1. CdAs (Fm-3m): DFT (PBE) calculated density 6.900 g/cm^3, average nearest-neighbor distance 2.825 angstrom, lattice parameter a 5.650 angstrom, smallest separation between any cadmium atom and another atom 2.825 angstrom [measured: CdAs (orthorhombic, Pbca): density 6.63 g/cm³]
2. CaSrSn2O6 (P4/mmm): DFT (PBEsol) calculated density 5.791 g/cm^3, average nearest-neighbor distance 2.184 angstrom, lattice parameter a 4.044 angstrom, c 8.086 angstrom, ⟨d_NN⟩ (Ca site, 12-fold coordination) 2.843 angstrom
3. AgCd4Ga2Ir (R3m): DFT (PBEsol) calculated density 9.564 g/cm^3, average nearest-neighbor distance 2.704 angstrom, lattice parameter a 4.333 angstrom, c 28.49 angstrom, ⟨d_NN⟩ (Ga site, 14-fold coordination) 3.179 angstrom
4. GaN3Sc2 (Immm): DFT (PBEsol) calculated density 5.249 g/cm^3, average nearest-neighbor distance 2.167 angstrom, lattice parameter a 3.107 angstrom, lattice parameter b 4.459 angstrom, c 9.209 angstrom, ⟨d_NN⟩ (Ga site, 6-fold coordination) 2.180 angstrom
5. CdGe3Cu2O6 (P4mm): rev-vdW-DF2 calculated density 5.598 g/cm^3, average nearest-neighbor distance 2.037 angstrom, lattice parameter a 3.791 angstrom, c 11.42 angstrom, ⟨d_NN⟩ (Ge site, 4-fold coordination) 2.150 angstrom
6. C40 TaSi2 (P6422): r2SCAN meta-GGA calculated density 9.095 g/cm^3, average nearest-neighbor distance 2.567 angstrom, lattice parameter a 4.783 angstrom, c 6.555 angstrom, ⟨d_NN⟩ (Ta site, 10-fold coordination) 2.699 angstrom [measured: density 9.14 g/cm³ (hexagonal, theoretical density), a = 4.781 Å (hexagonal)]
7. O6SnSr2Ti (I4/m): DFT (PBEsol) calculated density 5.817 g/cm^3, average nearest-neighbor distance 2.093 angstrom, lattice parameter a 5.582 angstrom, c 8.023 angstrom, ⟨d_NN⟩ (Ti site, 6-fold coordination) 1.957 angstrom
8. rutile WO2 (P42/mnm): DFT (PBE) calculated density 10.62 g/cm^3, average nearest-neighbor distance 1.981 angstrom, lattice parameter a 4.994 angstrom, c 2.705 angstrom, ⟨d_NN⟩ (W site, 6-fold coordination) 2.032 angstrom [measured: WO2 (P21/c): density 10.8 g/cm³]
9. N2NbRu2 (R3m): DFT (PBE) (remark: doubtful: the cell's symmetry or starting geometry may have kept it from a lower structure) calculated density 8.967 g/cm^3, average nearest-neighbor distance 2.056 angstrom, lattice parameter a 3.239 angstrom, c 19.76 angstrom, mean first-shell distance ⟨R⟩ for the Ru site 2.204 angstrom
10. Se3Sn2Te (P-3m1): r²SCAN+D3(BJ) calculated density 6.000 g/cm^3, average nearest-neighbor distance 2.774 angstrom, lattice parameter a 3.890 angstrom, c 25.43 angstrom, ⟨d_NN⟩ (Sn site, 6-fold coordination) 2.775 angstrom
11. α-quartz GeO2 (P3221): DFT (PBE) calculated density 4.027 g/cm^3, average nearest-neighbor distance 1.767 angstrom, lattice parameter a 5.090 angstrom, c 5.768 angstrom, smallest separation between any germanium atom and another atom 1.767 angstrom [measured: density 4.228 g/cm³ (hexagonal, α-quartz type), a = 4.972, c = 5.684 Å (trigonal, C8 type)]
12. TiTaO4 (Cmc21), at 5 GPa: DFT (PBEsol) calculated density 7.202 g/cm^3, average nearest-neighbor distance 1.942 angstrom, ⟨d_NN⟩ (Ti site, 7-fold coordination) 2.120 angstrom
13. LaO3Sc (P3m1): DFT (PBE) calculated density 5.431 g/cm^3, average nearest-neighbor distance 2.197 angstrom, lattice parameter a 3.711 angstrom, c 5.945 angstrom, ⟨d_NN⟩ (La site, 7-fold coordination) 2.481 angstrom [measured: LaO3Sc (perovskite, Pnma): density 5.786 g/cm³ (from unit-cell volume)]
14. CdHgSeTe (P3m1): DFT (PBE) calculated density 6.490 g/cm^3, average nearest-neighbor distance 2.742 angstrom, lattice parameter a 4.544 angstrom, c 14.87 angstrom, ⟨d_NN⟩ (Hg site, 4-fold coordination) 2.794 angstrom
15. Cd3PtSe3Te (P4/mmm): r2SCAN meta-GGA calculated density 8.183 g/cm^3, average nearest-neighbor distance 2.806 angstrom, lattice parameter a 5.695 angstrom, c 5.612 angstrom, ⟨d_NN⟩ (Cd site, 6-fold coordination) 2.834 angstrom
16. Mg2SSe2Zn (I-4m2): DFT (PBE) calculated density 3.433 g/cm^3, average nearest-neighbor distance 2.487 angstrom, lattice parameter a 4.108 angstrom, c 17.42 angstrom, ⟨d_NN⟩ (Mg site, 4-fold coordination) 2.528 angstrom
17. MgGaInO4 (Imma): DFT (PBEsol) calculated density 5.561 g/cm^3, average nearest-neighbor distance 2.024 angstrom, lattice parameter a 6.059 angstrom, lattice parameter b 6.200 angstrom, c 8.676 angstrom, ⟨d_NN⟩ (In site, 6-fold coordination) 2.157 angstrom
18. Al5In2N7 (I-4m2): DFT (PBEsol) calculated density 4.668 g/cm^3, average nearest-neighbor distance 1.940 angstrom, lattice parameter a 3.213 angstrom, c 31.87 angstrom, ⟨d_NN⟩ (Al site, 4-fold coordination) 1.911 angstrom
19. hexagonal Laves phase Fe2Hf: DFT (PBE) calculated density 11.24 g/cm^3, average nearest-neighbor distance 2.603 angstrom, lattice parameter a 4.959 angstrom, c 8.053 angstrom, ⟨d_NN⟩ (Hf site, 16-fold coordination) 2.933 angstrom [measured: a = 4.978, c = 8.137 Å (MgZn2 type (C14))]
20. SnSi2Ge3 (Cm), Cm order: r2SCAN meta-GGA calculated density 4.614 g/cm^3, average nearest-neighbor distance 2.431 angstrom, lattice parameter a 7.017 angstrom, lattice parameter b 12.16 angstrom, c 7.026 angstrom, lattice angle β of the conventional cell 109.4 deg
21. Cl4Zr (P2/c): PBE+D3(BJ) calculated density 2.841 g/cm^3, lattice parameter a 6.298 angstrom, lattice parameter b 7.373 angstrom, c 6.194 angstrom, lattice angle β of the conventional cell 108.7 deg, ⟨d_NN⟩ (Zr site, 6-fold coordination) 2.497 angstrom [measured: density 2.8 g/cm³ (monoclinic), a = 6.361, b = 7.407, c = 6.256 Å (X-ray diffraction, on the paper's own axes)]
22. Ca2O6RuTi (Fm-3m): DFT (PBE) calculated density 4.573 g/cm^3, average nearest-neighbor distance 2.102 angstrom, lattice parameter a 7.787 angstrom, ⟨d_NN⟩ (Ca site, 12-fold coordination) 2.753 angstrom
23. TiGeO4 (Cmmm): DFT (PBEsol) calculated density 5.143 g/cm^3, average nearest-neighbor distance 1.912 angstrom, lattice parameter a 6.404 angstrom, lattice parameter b 6.429 angstrom, c 2.894 angstrom, ⟨d_NN⟩ (Ti site, 6-fold coordination) 1.948 angstrom
24. Pb2SeTe (R-3m): DFT (PBEsol) calculated density 8.363 g/cm^3, average nearest-neighbor distance 3.102 angstrom, lattice parameter a 4.434 angstrom, c 21.72 angstrom, ⟨d_NN⟩ (Pb site, 6-fold coordination) 3.137 angstrom